DFT results

compound; space group; system; functional; remark; result; experiment
anatase HfO2; I4_1/amd; -; GGA-PBE; doubtful: it includes the strain energy of another functional's geometry; enthalpy of formation -3.45 eV per atom; HfO2 (monoclinic, P21/c): formation enthalpy = -1144.7 kJ/mol (298 K)
CrPS4; -; atomically thin sheet; rVV10; -; largest atomic spin magnetic moment 2.780 μB; -
Ti2FeSeS2; C2; -; GGA-PBEsol; -; enthalpy of formation -1.01 eV per atom; -
TiCrAlC; P3m1; +3% [0001] uniaxial strain; GGA-PBEsol; -; "cell parameter a 2.898 Å; c lattice constant 26.98 Å; calculated density 4.700 g/cm^3; average nearest-neighbour interatomic distance 2.187 Å; minimum distance from Ti to its nearest neighbors 2.071 Å; largest Ti–ligand distance in the first coordination shell 2.075 Å"; -
TiIrO4; Cmmm; -; RPBE; -; calculated E_gap 0.00 eV; -
Li2ZnCrF7; Ima2; -; r²SCAN; -; largest atomic spin magnetic moment 2.870 μB; -
Sc2InGaO6; R3; -3.6% biaxial strain in the (0001) plane; r²SCAN; -; calculated E_gap 4.09 eV; -
WS2; P63/mmc; -1.5% biaxial strain in the (0001) plane; LDA; -; calculated direct band gap 2.116 eV; WS2 (P63/mmc): smallest direct gap = 1.97 eV (roughly, as the A exciton's energy, at an unstated temperature, by spectroscopic ellipsometry, on exfoliated multilayer flakes)
alpha-W; -; -; GGA-PBEsol; -; volume 15.7 A^3/atom; volume = 15.85 Å³/atom (298 K, diffraction)
GaS; -; atomically thin sheet; LDA; -; IP 6.30 eV; -
BaTiO3; Amm2; biaxial ε_∥ = -1.6%, (001) plane; GGA-PBE; -; "strain energy E_s 6.821 meV atom⁻¹; avg. in-plane stress (+ = tension) -5.216 GPa"; -
MgSiN2; R-3m; -; GGA-PBEsol; -; enthalpy of formation -1.26 eV per atom; -
Sr2VP2O9; Cc; -; r²SCAN; -; net magnetization 0.07 μB/atom; -
MgZnSi2N4; P2_1; -4.5% [001] uniaxial strain; PBE+D3(BJ); -; electron band mass 0.35 m0; -
monoclinic LiYO2; -; biaxial ε_∥ = -1.2%, (001) plane; GGA-PBE; -; "cell parameter a 6.173 Å; cell parameter along the b axis 6.057 Å; c lattice constant 6.371 Å; calculated density 4.082 g/cm^3; average nearest-neighbour interatomic distance 1.986 Å; minimum distance from Li to its nearest neighbors 1.892 Å"; "LiYO2 (P21/c): a = 6.116, b = 6.189, c = 6.197 Å (structure determination, on the paper's own axes); unstrained LiYO2 (phase not stated): density = 4.12 g/cm³"
L10 NiMn; P4/mmm; -; GGA-PBE; -; "density of states within about 0.2 eV of the Fermi energy 0.692 states/eV per atom; mean Fermi velocity ⟨v_F⟩ 3.624 10⁵ m/s; spin polarization near E_F -58.63 %; largest atomic spin magnetic moment 3.534 μB"; -
InAl2N3; Cmc2_1; -1.5% [001] uniaxial strain; r²SCAN; -; calculated E_gap 2.04 eV; -
VGeSi; Fdd2; -0.75% uniaxial strain along [100]; SCAN; -; density of states within about 0.2 eV of the Fermi energy 0.515 states/eV per atom; -
TiFeCl6; R3; -; LDA; -; largest atomic spin magnetic moment 3.387 μB; -
LiPd3; Pm-3m; -; r²SCAN; -; "density of states within about 0.2 eV of the Fermi energy 0.896 states/eV per atom; mean Fermi velocity ⟨v_F⟩ 3.387 10⁵ m/s"; -
Al2AsSb; P3m1; biaxial ε_∥ = -1%, (0001) plane; GW (G0W0@PBE); -; calculated direct band gap 0.936 eV; -
TaNbO5; Pm; biaxial ε_∥ = +0.75%, (001) plane; GGA-PBEsol; -; "cell parameter a 3.869 Å; cell parameter along the b axis 3.885 Å; c lattice constant 6.758 Å; calculated density 6.034 g/cm^3; average nearest-neighbour interatomic distance 1.934 Å; minimum distance from Nb to its nearest neighbors 1.869 Å"; -
Sc2AlN3; I4/mmm; -; PET-MAD-S 1.6 (machine-learned potential); -; enthalpy of formation -1.87 eV per atom; -
Ca2MgHgN2I2; Cmm2; -; PET-OMat-S (machine-learned potential); -; volume 26.9 A^3/atom; -
Mg2TiSiO6; R3; -; GGA-PBEsol; -; "C13 89.23 GPa; C33 293.4 GPa; C44 89.88 GPa; Poisson's ratio (Hill) 0.268; v_L (polycrystal) 9.133 km/s; v_t (polycrystal) 5.139 km/s"; -
cuprite (Cu2O); -; -; GGA-PBE; -; calculated direct band gap 0.366 eV; band gap = 2.0 eV (0 K)
SiGe; P6_3/mmc; -1.2% [11-20] uniaxial strain; GGA-PBEsol; -; lowest ω_opt(Γ) (< 0 if imaginary) 58.40 cm⁻¹; -
CoPtPdMn; Pmmm; -2.4% [010] uniaxial strain; MACE-MPA-0 (machine-learned potential); -; volume 14.0 A^3/atom; -
Sb2SSeI2; -; sheet, -1.5% biaxial strain in its plane; PBE+D3; -; conduction band minimum below the vacuum level 4.32 eV; -
HfMoN2; P-3m1; ordered, space group P-3m1, 25% unlike pairs; SCAN; -; density of states within about 0.4 eV of the Fermi energy 0.382 states/eV per atom; -
In2ClI; P4/mmm; -; r²SCAN; without LO-TO splitting; highest Γ-point phonon frequency 76 cm⁻¹; -
TiCoNiSi6; P3m1; +2% [11-20] uniaxial strain; GGA-PBE; -; "density of states within about 0.2 eV of the Fermi energy 0.268 states/eV per atom; strain energy E_s 2.344 meV atom⁻¹; uniaxial stress (tension positive) 2.994 GPa"; -